Formula; Symmetry; System; Functional; Remark; Result; expt.
rock-salt RbBr; Fm-3m; biaxial ε∥ = +3%, (110) plane; GW (G0W0 from PBE); -; calculated band gap Eg 6.5 eV; unstrained RbBr (Fm-3m): band gap 7.7 eV (single crystal)
4H-GeC; -; initial structure: P63mc; AM05; doubtful: it includes the strain energy of another functional's geometry; total-energy difference E − E_R3m -0.12 meV per atom; -
CoPd3Ni2; Amm2; -; MACE-MPA-0 (machine-learned potential); -; lowest Γ-point phonon frequency excluding acoustic modes (imaginary reported as negative) 68.05 cm-1; -
RuPtNi2; R-3m; -; DFT (PBEsol); -; formation enthalpy 0.0 eV per atom; -
CsCdF2I; Pmmm; same cell size and shape as CsPbF2I; DFT (PBE); -; CBM effective mass 0.39 mₑ; -
Hf3ZrS8; P-4m2; -; DFT (PBE); -; formation enthalpy -1.3 eV per atom; -
ZrSnO4; Cmmm; biaxial ε∥ = -1%, (010) plane; MACE-MPA-0 (machine-learned potential); -; "strain energy 4.147 meV per atom; direction-averaged in-plane stress σip (positive for tension) -5.175 GPa"; -
CoFe; R-3m; -; DFT (r2SCAN); doubtful: it includes the strain energy of another functional's geometry; total-energy difference E − E_C2/m 170.4 meV per atom; -
MgZnO2; P-3m1; -; DFT (PBEsol); without LO-TO splitting; top zone-centre optical mode 641 cm-1; -
Cd4Fe4CO; Pmmm; same cell size and shape as Mn4Fe4CO; DFT (PBEsol); -; "mean nearest-neighbour (NN) spacing 2.030 Å; average distance from the Cd site to its 2 nearest neighbors 1.887 Å"; -
Li2Fe3AsO8; R-3m; -; DFT (r2SCAN); -; largest atomic spin magnetic moment 4.120 μ_B; -
Zr4TiN5; C2/m; biaxial ε∥ = +1.5%, (001) plane; DFT (PBE); -; "maximum distance from Ti to its first-shell neighbors 2.252 Å; strain perpendicular to the (001) plane -0.919 %"; -
BaSnS3; P6_3/mmc; -; DFT (r2SCAN); -; formation enthalpy -1.3 eV per atom; -
Ti2GaS4; Fd-3m; at p = 9 GPa; GFN1-xTB (tight binding); -; V/N 16 A^3/atom; -
Rb2NiTe2; Immm; [100]–[010] shear strain: +3%; PET-MAD-S 1.6 (machine-learned potential); -; "strain energy 1.710 meV per atom; τ 0.544 GPa"; -
Sn2Si4C5Ge; P3m1; -; DFT-LDA; doubtful: it includes the strain energy of another functional's geometry; formation enthalpy 0.2 eV per atom; -
CdSbS2Br; C2/m; -1.5% [100] uniaxial strain; DFT (r2SCAN); -; "strain energy 0.760 meV per atom; applied uniaxial stress (σ > 0 for tension) -0.644 GPa"; -
ZrSnGe2O8; Cmmm; -; DFT (PBEsol); -; static dielectric constant 18; -
Pb2SnZrS2O4; I4/m; -; DFT-LDA; -; "density 7.656 g/cm³; mean nearest-neighbour (NN) spacing 2.301 Å; unit-cell edge length a 5.684 Å; length of lattice vector c 10.10 Å; average distance from the Pb site to its 8 nearest neighbors 2.910 Å"; -
VS2; -; sheet, +2% biaxial strain in its plane; PBEsol+U; -; electron affinity (EA) 6.2 eV; -
cubic diamond (C); -; at p = 1.5 GPa; PET-OMAD-S (machine-learned potential); -; "vL (polycrystal) 17.25 km s⁻¹; shear sound speed (polycrystalline) 11.53 km s⁻¹; elastic Debye temperature θD 2113 K"; "C (Fd-3m) at ambient pressure: transverse speed of sound 12.35 km/s (295 K, Voigt-Reuss-Hill average of measured elastic constants); C (diamond, Fd-3m) at ambient pressure: longitudinal speed of sound 18240 m/s, Debye temperature 2200 K (approximate value)"
TiSSe; P3m1; -; DFT-LDA; -; formation enthalpy -1.4 eV per atom; -
InAlPAs; R3m; [1-100]–[0001] shear strain: +6.75%; MACE-MPA-0 (machine-learned potential); without LO-TO splitting; top zone-centre optical mode 369 cm-1; -
W3ZrSe8; P-6m2; -; PBE+D3(BJ); -; density of electronic states g(E) within roughly 0.4 eV on either side of the Fermi level 0.192 states/eV per atom; -